First-principles data

orthorhombic Li5NI2 (Immm, #71), same cell size and shape as Li5NBr2 by PBEsol+D3(BJ) => calculated smallest direct gap 2.253 eV
WCrNi6 (Pmm2) by vdW-DF2 => density of states within about 0.4 eV of the Fermi level 0.928 states/eV per atom, largest spin moment on one atom 1.241 μB
trigonal Pb5BeS3Se3 (P3m1, #156) by MS1 => hole mass (harmonic mean over directions) 1.040 m_e
tetragonal Sr2IrPt3Al4 (P-4m2, #115) by PBEsol (remark: without LO-TO splitting) => highest zone-center phonon 347 cm⁻¹
trigonal PdAuSb2 (P-3m1, #164) by HSE06 (remark: doubtful: it includes the strain energy of another functional's geometry) => formation energy -0.31 eV per atom
YUO4 (P4/mmm), +2.4% biaxial strain in the (001) plane by PBEsol+U+SOC (remark: doubtful) => density of states within about 0.2 eV of the Fermi level 0.205 states/eV per atom
rhombohedral bismuth, +2.25% shear, axes [1-100] and [11-20] by r²SCAN (remark: doubtful: the k-mesh, or the interpolation on it, may be too coarse) => density of states within about 0.2 eV of the Fermi level 0.077 states/eV per atom
Al4Ge4Te3S (Pm) by HSE06+D3(BJ) => calculated band gap 1.33 eV
tetragonal Sn2SSe (P-4m2, #115) by r²SCAN => density of states within about 0.2 eV of the Fermi level 0.558 states/eV per atom, mean Fermi velocity 5.090 10⁵ m/s
monoclinic LaNiAl (C2/m, #12) by SOGGA (remark: doubtful: it includes the strain energy of another functional's geometry) => formation energy -0.48 eV per atom
monoclinic CsKLaBiS4 (P2/m, #10) by PET-OMat-S+D3(BJ) (machine-learned potential) (remark: without LO-TO splitting) => highest zone-center phonon 266 cm⁻¹
trigonal Na2ThSb2 (P-3m1, #164), +0.75% shear, axes [1-100] and [11-20] by HSE06 (remark: doubtful) => electron effective mass 0.55 electron masses
Sc8Cd3Ag (C2/m), +3.38% shear strain between [010] and [100] by PBEsol => density of states within about 0.4 eV of the Fermi level 1.380 states/eV per atom, energy relative to the unstrained cell 1.670 meV/atom, shear stress 0.819 GPa
cubic palladium diselenide (PdSe2) (Fd-3m, #227) by rVV10 => volume 23.9 Å³ per atom; vs experimental value: PdSe2 (Pbca): volume 21.20 Å³/atom (diffraction)
rhombohedral CsBiSSe (R3m, #160), (0001) in-plane biaxial strain of -0.8% by HSE06 => electron effective mass 0.22 electron masses
Sr4AgAuO6 (Cmcm), at 20 GPa by r²SCAN (remark: doubtful: the result may have an error that comes from the set-up or the analysis) => electron effective mass 0.78 electron masses
tetragonal TiAl2 (I41/amd, #141), P = 15 GPa by r²SCAN => change in volume -9.857 %
BaYBS4 (C2/m) by HSE06 => volume 23.1 Å³ per atom
monoclinic InGaSbAs (Cm, #8), P = 1.5 GPa by r²SCAN => longest distance from Ga to its first shell of neighbours 2.694 Å, change in volume -2.578 %
thorium nitride iodide (ThNI), nanosheet by PBEsol+U => mean in-plane Young's modulus of the sheet 127.7 N/m
rhombohedral potassium hexafluorotantalate (KTaF6) (R-3m, #166) by HSE06 => onset of strong absorption (10 per μm) 8.742 eV, reflectance at 589 nm 2.908 %, refractive index at 589 nm 1.411, extinction coefficient at 589 nm 0.000, refractive index at 193 nm 1.525, extinction coefficient at 193 nm 0.000
orthorhombic CdZn2STe2 (C222, #21), (001) in-plane biaxial strain of +1% by LDA => volume 23.8 Å³ per atom
tetragonal PdIn5 (P4/mmm, #123) by optB88-vdW => calculated band gap 0.00 eV
orthorhombic Hf6AlGaN2 (Amm2, #38), -0.8% strain applied along the [001] axis by r²SCAN => volume 16.3 Å³ per atom
trigonal Co2PtNi3 (P3m1, #156) by MACE-MPA-0 (machine-learned potential) => shear modulus (Hill average) 96.30 GPa, Young's modulus (Hill average) 249.9 GPa, elastic constant C11 370.2 GPa, elastic constant C12 147.5 GPa, elastic constant C13 116.3 GPa, elastic constant C33 353.3 GPa
6R-tantalum diselenide, -1% strain applied along the [11-20] axis by r2SCAN+D3(BJ) => density of states within about 0.2 eV of the Fermi level 0.595 states/eV per atom, energy relative to the unstrained cell 1.020 meV/atom, uniaxial stress, positive in tension -1.515 GPa
tetragonal indium bismuthide (InBi) (P4/mmm, #123), P = 4 GPa by rSCAN (remark: doubtful) => mean Fermi velocity 9.450 10⁵ m/s
trigonal TiSnS2Se2 (P-3m1, #164) by rev-vdW-DF2 => formation energy -0.83 eV per atom
Y5Ge2O12 (C2/m), -1.2% uniaxial strain along [100] by MACE-MPA-0 (machine-learned potential) => volume 13.2 Å³ per atom
trigonal CaSnTeO6 (P312, #149), uniaxial [1-100] strain of +3%, laterally clamped by SG4 => hole mass (harmonic mean over directions) 3.566 m_e, energy relative to the unstrained cell 7.945 meV/atom, uniaxial stress, positive in tension 6.557 GPa
tetragonal AgZrP2 (P4/nmm, #129) by PBEsol => calculated band gap 0.00 eV
orthorhombic CuPtNi2Al2 (Amm2, #38) by HISS => calculated band gap 0.00 eV